Crystal, Space group, System, Theory, Remark, Result, experimental value
Al1 Cr1, Cmcm, -, DFT (PBEsol), -, magnetic moment 0.31 Bohr magnetons per atom, -
Cu1 Ga1 Ni2, P4/mmm, on the lattice of Ni2CuSn, hybrid DFT (HSE06), -, N(E) within ~0.2 eV of EF 0.248 states/eV per atom; largest atomic spin magnetic moment 0.000 μ_B, -
WC (tungsten carbide), Fm-3m, -, DFT (PBEsol), -, N(E) within ~0.2 eV of EF 0.518 states/eV per atom, -
Br1 La1 O2 Sr1, I4mm, -, revTPSS, -, electron effective mass m* 0.45 m₀, -
metacinnabar (mercury sulfide), -, -, PET-OMat-S (machine-learned potential), -, E_f -0.12 eV/atom, formation enthalpy -12.9 kcal/mol (metacinnabar)
C8H9NSe, P-1, -, HSEsol, -, electron effective mass m* 1.41 m₀, -
nickeline (NiAs), P63/mmc, +3% biaxial strain in the (10-10) plane, revTPSS, -, N(E) within ~0.2 eV of EF 0.539 states/eV per atom; average Fermi velocity 5.709 10⁵ m/s; E_strain 13.18 meV per atom; direction-averaged in-plane stress σip (positive for tension) 5.184 GPa, -
Al2 O5 Pb2, Immm, -, hybrid DFT (HSE06), -, calculated band gap 3.00 eV, -
Ag3 Pt1 Sc4, P4/mmm, -, LAK, doubtful: it includes the strain energy of another functional's geometry, E_f -0.43 eV/atom, -
C4 F6, R-3m, -, rVV10, -, E_f -1.12 eV/atom, -
Ba3GeAlSn2, Imm2, -1.5% uniaxial strain along [100], DFT (r2SCAN), -, cell length a 4.512 angstrom; unit cell dimension b 5.253 angstrom; c-axis length 20.54 angstrom; theoretical density 5.110 g/cm3; avg. NN distance rNN 3.042 angstrom; minimum first-shell coordination distance d_min of Al 2.505 angstrom, -
Cl1 S1 Sc1, Pmmn, -, DFT (LDA), -, cell volume per atom 21.4 Å3/atom, -
La5Ag4Sn, P4/mmm, +1.12% shear strain between [110] and [001], hybrid DFT (HSE06), -, calculated band gap 0.00 eV, -
Mo1 O2 Si1, P3m1, at 1 GPa, rev-vdW-DF2, -, cell volume per atom 11.4 Å3/atom, -
Cs1 K2 Mn1 Se4, I-42m, spins parallel, B1WC, -, magnetic moment 0.25 Bohr magnetons per atom, -
delta′-dititanium nitride, I41/amd, +2.25% biaxial strain in the (110) plane, GFN1-xTB (tight binding), -, cell volume per atom 12.5 Å3/atom, unstrained Ti2N (I41/amd): volume 12.58 Å³/atom (diffraction)
Ir2 O12 P5, C2/m, -, DFT (r2SCAN), doubtful: it includes the strain energy of another functional's geometry, E_f -1.21 eV/atom, -
Bi1 F6 Tl1, R-3, -, SevenNet-l3i5 (machine-learned potential), -, cell volume per atom 19.1 Å3/atom, -
H7 K3 Si1, P4/mbm, -, DFT (r2SCAN), -, theoretical density 1.663 g/cm3; avg. NN distance rNN 2.013 angstrom; cell length a 7.448 angstrom; c-axis length 5.489 angstrom; mean radius of the first coordination shell around the hydrogen site 2.172 angstrom, -
PbH3F2NOS, P-1, at 0.5 GPa, r²SCAN+D3(BJ), -, cell volume per atom 13.7 Å3/atom, -
Ag3 In1 Y4, P4/mmm, -, DFT (r2SCAN), -, N(E) within ~0.2 eV of EF 0.683 states/eV per atom, -
As3 In5 N1 Sb1, R3m, -, PET-OMat-S (machine-learned potential), -, "arithmetic mean of the Voigt and Reuss shear moduli 18.99 GPa; Young's modulus (Voigt–Reuss–Hill average) 50.38 GPa; Poisson's ratio (Hill) 0.326; theoretical Vickers hardness (Hv, empirical model) 2.868 GPa; polycrystalline longitudinal elastic wave velocity vl 3.650 km s⁻¹; shear sound speed (polycrystalline) 1.853 km s⁻¹", -
Fe1 Ni3, P4/mmm, -, DFT (PBEsol), not the ground state, magnetic moment 0.08 Bohr magnetons per atom, "Fe1 Ni3 (Cu3Au type, Pm-3m): saturation moment per atom 1.2 μB (ordered, approximate)"
Co2 Cu1 Fe1 Ge8 La4, Cm, -4.5% biaxial strain in the (001) plane, hybrid DFT (HSE06), -, cell volume per atom 18.3 Å3/atom, -